Computed values

At the PBEsol+D3 level, SrCaAl₂O₅ in No. 8 (remark: doubtful: it includes the strain energy of another functional's geometry) shows a ΔH_f of -3.22 eV/atom. At the r2SCANh level, zinc aluminate spinel in No. 227 (biaxially strained by +2.4% in the (111) plane) shows a theoretical E_gap of 5.18 eV. According to r2SCAN, Fe₂AgGa₃ in No. 123 (spin-paired calculation) has a volume per atom of 13.3 Å^3/atom. At the r2SCAN level, CsRbSb₂O₅ in No. 1 (remark: doubtful: it includes the strain energy of another functional's geometry) shows a ΔH_f of -1.66 eV/atom. According to PBEsol, Ni3PtCu3 in R3m has a total magnetic moment per atom of 0.12 μ_B/atom. According to r2SCAN, LiBaAgHfS4 in P-42c has a hole conductivity effective mass (directional harmonic mean) of 0.792 mₑ and a median photon energy hν for optical transitions of 6.010 eV. According to HSE06, niobium carbide (NbC) in No. 187 has a bulk modulus B_0 of 295 GPa. Experimentally, NbC (Fm-3m) has a bulk modulus of 307 GPa (initial value from lattice parameter compression, shock-based marker pressure scale, high-pressure X-ray diffraction). At the MACE-MPA-0 (machine-learned potential) level, SrCoCdGa₂ in No. 123 shows a ΔH_f of -0.28 eV/atom. At the HSE06 level, bismuth selenide (Bi₂Se₃) in No. 114 shows a theoretical smallest valence-to-conduction band gap at the same k-point of 1.438 eV and a median photon energy hν for optical transitions of 3.611 eV. Experiment gives Bi2Se3 (quintuple-layer structure, R-3m) a band gap of 0.3 eV (ARPES). According to PBEsol, InGe₃O₆H₃ in No. 160 has an electron band mass of 1.36 mₑ. At the PBEsol level, Ta₂V₃W in No. 166 (remark: doubtful: the average over energy may be far from the value at the Fermi level itself, and can even change the other way) shows a density of states within about 0.2 eV of the Fermi energy of 0.583 states/eV per atom. According to HSE06, LaInZnTeSe₂ in No. 6 has a theoretical smallest valence-to-conduction band gap at the same k-point of 1.586 eV.